First-principles data

* cubic gold(I) sulfide (Au₂S) in #224, Pb at the Au position, 1/16 substitution: PBE+D3(BJ) (remark: doubtful: the cells may differ in a second way, such as a distortion that only some of them made, so their differences needn't come from the stated change) computed widest gap near the Fermi level 1.220 eV
* KSn2Cl5 in Fmmm, neutral Cl vacancy (4-fold site), 32-atom cell: PBEsol0 (remark: doubtful: the cell's symmetry or starting geometry may have kept it from a lower structure) computed widest gap near the Fermi level 3.240 eV, computed gap between filled and empty levels 0.460 eV, net spin moment of the cell 1 μB, largest spin moment on one atom 0.175 μB
* trigonal W₂Se₃Te in #156, neutral W antisite on the Se site (site 3 of 3), 24-atom simulation cell: PBEsol computed widest gap near the Fermi level 0.482 eV, computed gap between filled and empty levels 0.000 eV
* WMoS4 in Pmmn, Al substituting for Mo, 12.5% Al: r2SCAN+D3(BJ) computed widest gap near the Fermi level 0.624 eV, computed gap between filled and empty levels 0.063 eV; vs lab value: undoped WMoS4 (alloy, P63/mmc): band gap 1.4 eV (photoluminescence at ambient conditions)
* rhombohedral C₃Si₂ in #160: PBE computed widest gap near the Fermi level 0.304 eV, computed gap between filled and empty levels 0.304 eV
* tetragonal NbRb₃O₈ in #121, neutral O vacancy (5-fold site), 24-atom simulation cell: PBE computed widest gap near the Fermi level 2.733 eV, computed gap between filled and empty levels 2.733 eV
* orthorhombic LiC in #71, P at the C position, 1/16 substitution: PBE computed widest gap near the Fermi level 2.410 eV, computed gap between filled and empty levels 0.000 eV
* InAl5N6 in Cm, C substituting for N (site 1 of 6), 1 in 18: r²SCAN computed widest gap near the Fermi level 2.175 eV, computed gap between filled and empty levels 0.623 eV
* B3 aluminum phosphide, neutral Al vacancy, 54-atom simulation cell: LDA (remark: doubtful: the moment doesn't fit the electron count, so bands are partly filled on this k-mesh) computed widest gap near the Fermi level 1.040 eV, computed gap between filled and empty levels 0.000 eV; vs lab value: undoped AlP (sphalerite, F-43m): band gap 2.5 eV (298 K)
* tetragonal Ta₂NaKO₆ in #123: LDA computed widest gap near the Fermi level 1.949 eV, computed gap between filled and empty levels 1.949 eV
* trigonal Al₂GaAs₃ in #156: LDA computed widest gap near the Fermi level 0.982 eV, computed gap between filled and empty levels 0.982 eV
* LiMnVO4 in Cmcm, N substituting for O (4-fold site), 12.5% N: HSE06 (remark: not the ground state) computed widest gap near the Fermi level 0.878 eV, computed gap between filled and empty levels 0.124 eV, net spin moment of the cell 9 μB, largest spin moment on one atom 4.203 μB
* BaBrI, 2D sheet: HSEsol computed widest gap near the Fermi level 5.523 eV, computed gap between filled and empty levels 5.523 eV
* M'-yttrium tantalate, neutral O vacancy (3-fold site), 24-atom simulation cell: HSE06@PBE computed widest gap near the Fermi level 3.561 eV, computed gap between filled and empty levels 2.132 eV; vs lab value: YTaO4 (P2/c): optical gap 5.1 eV (at an unstated temperature, from absorption and luminescence, on a powder)
* trigonal GaScYN₃ in #156: PBE computed widest gap near the Fermi level 0.734 eV, computed gap between filled and empty levels 0.734 eV
* cubic indium nitride, neutral interstitial In, 32-atom simulation cell: PBEsol computed widest gap near the Fermi level 0.224 eV, computed gap between filled and empty levels 0.000 eV; vs lab value: undoped InN (zincblende, F-43m): band gap 0.61 eV (direct)
* tetragonal GeSi₂N₄ in #122, neutral Si antisite on the Ge site, 28-atom simulation cell: GFN1-xTB (tight binding) computed widest gap near the Fermi level 3.368 eV, computed gap between filled and empty levels 3.368 eV
* InAl3N4 in P3m1, neutral Al vacancy (site 2 of 3), 32-atom cell: PBEsol (remark: doubtful: the moment doesn't fit the electron count, so bands are partly filled on this k-mesh) computed widest gap near the Fermi level 0.732 eV, computed gap between filled and empty levels 0.000 eV
* GaAlS3 in P-1, neutral Li interstitial, 30-atom cell: PBEsol computed widest gap near the Fermi level 0.911 eV, computed gap between filled and empty levels 0.000 eV
* hexagonal MoSSe in #187, (0001) biaxial strain, ε∥ = +2%: HSE06 (remark: doubtful: the step to a band edge, which was taken from another method's bands, may not hold here) computed widest gap near the Fermi level 0.924 eV, computed gap between filled and empty levels 0.924 eV; vs lab value: MoSSe (Janus 1H monolayer, P3m1): optical gap 1.75 eV (monolayer, 77 K, photoluminescence)
* Li2PNO2 in Cmc21, neutral N vacancy, 48-atom cell: r2SCAN+D3(BJ)-ATM computed widest gap near the Fermi level 1.794 eV, computed gap between filled and empty levels 1.140 eV
* monoclinic ZnCdMg₆O₈ in #10, neutral H interstitial, 32-atom simulation cell: r²SCAN computed widest gap near the Fermi level 2.340 eV, computed gap between filled and empty levels 0.000 eV
* tetragonal cesium bifluoride, neutral H vacancy, 32-atom simulation cell: PBE computed widest gap near the Fermi level 4.657 eV, computed gap between filled and empty levels 1.599 eV
* KMgP in Cmme, Ca substituting for K, under -4.5% of biaxial strain in the (110) plane (on the ordered crystal's own axes), 1 in 8: HSE06 computed widest gap near the Fermi level 2.332 eV, computed gap between filled and empty levels 0.000 eV